First-principles data

TiU2Na3S6 [C2/m, No. 12] by DFT-HSE06 -> computed direct band gap 0.64 eV
Pd2MnNa2O6 [C2/m, No. 12] by DFT-HSE06 -> computed direct band gap 1.13 eV
NpOBr [P4/nmm, No. 129] by DFT-HSE06 -> computed direct band gap 2.86 eV
NbTlLi2S4 [I-42m, No. 121] by DFT-HSE06 -> computed direct band gap 2.44 eV, computed SOC-corrected band gap 2.40 eV, computed direct band gap with SOC 2.40 eV
full-Heusler TlNa2Sb by r2SCAN+rVV10 -> computed direct band gap 0.77 eV, computed SOC-corrected band gap 0.29 eV
chalcopyrite-ordered In0.5Ga0.5As by GW (G0W0 from r2SCAN) -> computed direct band gap 0.86 eV, quasiparticle weight at the valence band maximum 0.75, Z(CBM) 0.76, computed SOC-corrected band gap 0.76 eV, computed direct band gap with SOC 0.76 eV; vs measured: In0.5Ga0.5As (alloy, F-43m): band gap 0.72 eV (polycrystal, 300 K, direct, n = 5e16 to 2.5e18 cm-3, photoconductivity), band gap 0.81 eV
MgInGaO4 [Imma] by DFT-r2SCAN -> computed direct band gap 2.68 eV
Mg2RhO5B [Pbam, No. 55] by DFT-HSE06 -> computed direct band gap 3.54 eV, computed SOC-corrected band gap 3.53 eV
K2MgNiF6 [P4/mmm] by DFT-HSE06 -> computed direct band gap 6.38 eV
YPbRbCl6 [P-31c, No. 163] by r2SCAN+rVV10 -> computed direct band gap 5.10 eV, computed SOC-corrected band gap 4.15 eV
VNpKBr6 [P-31c, No. 163] by DFT-HSE06 -> computed direct band gap 3.75 eV
C12H12O4 [C2/m, No. 12] by r2SCAN+rVV10 -> computed direct band gap 4.84 eV
Al2ZnCl8 [C2/m, No. 12] by DFT-HSE06 -> computed direct band gap 5.82 eV, computed SOC-corrected band gap 5.82 eV
CuCeK2F8 [P-1, No. 2] by DFT-r2SCAN -> computed direct band gap 1.15 eV
UHoSe4 [C2/m, No. 12] by DFT-HSE06 (remark: 4f levels left out) -> computed direct band gap 1.74 eV
X2-Y2SiO5 [C2/c, No. 15] by GW (G0W0 from r2SCAN) -> computed direct band gap 7.32 eV, quasiparticle weight at the valence band maximum 0.78, Z(CBM) 0.86, computed SOC-corrected band gap 7.31 eV, computed direct band gap with SOC 7.32 eV; vs measured: optical gap 6.69 eV (8 K)
Ca2Al3Si3O13 [P21/m] by DFT-HSE06 -> computed direct band gap 1.83 eV
K3FeC6N6 [P21/c, No. 14] by DFT-HSE06 -> computed direct band gap 3.21 eV
AmNa3F8 [I4/mmm, No. 139] by DFT-HSE06 -> computed direct band gap 2.24 eV
MnZnNa4O6 [C2, No. 5] by DFT-HSE06 -> computed direct band gap 0.93 eV
ZrCuTlSe3 [Cmcm, No. 63] by DFT-r2SCAN -> computed direct band gap 0.58 eV, computed SOC-corrected band gap 0.50 eV
Rb2KMg3H9 [R-3m] by DFT-HSE06 -> computed direct band gap 4.59 eV, computed SOC-corrected band gap 3.93 eV
WZn2CuO6 [P1, No. 1] by r2SCAN+U -> computed direct band gap 2.15 eV, computed SOC-corrected band gap 1.99 eV
GaInSe3 [C2/m, No. 12] by DFT-HSE06 -> computed direct band gap 1.45 eV, computed SOC-corrected band gap 1.40 eV